DFT-r2SCAN predicts that tetragonal Ba₈RuSi in P4/nmm has a highest magnetic moment on any atom of 0.11 μB, a volume magnetization μ0M of 0.00 T, an unsigned degree of spin polarisation at EF of 10 % and an energy advantage of parallel spin alignment over the best alternative arrangement of 91 meV per magnetic atom.
r2SCAN+rVV10 predicts that rhombohedral AlF₆Tl₃ in R3̄ has an elastic shear modulus of 5 GPa and an E-modulus of 15 GPa.
DFT-r2SCAN gives rhombohedral Fe₃Mo₅N₈ in R3m a D_calc of 8.04 g/cm3, a signed distance to the hull of all other phases (positive above) of 90 meV per atom and an atomisation energy per atom of 5.40 eV/atom.
DFT-HSE06 gives SrCa2Br6 in Pbcn a calculated direct gap Eg^dir of 5.66 eV.
DFT-HSE06 gives monoclinic PdSSe in P2₁ a calculated direct gap Eg^dir of 1.63 eV. In experiments on PdSSe (alloy, Pbca), the band gap is 0.65 eV.
r2SCAN+rVV10 gives GaAsO3 in P21 a total magnetic moment per atom of 0.0 μB/atom.
DFT-r2SCAN gives cubic CeCs₂F₆Na in Fm3̄m a D_calc of 4.63 g/cm3 and an atomisation energy per atom of 4.70 eV/atom.
DFT-r2SCAN predicts that monoclinic S₆SrV₃ in C2/m has a formation enthalpy of -1.4 eV/atom.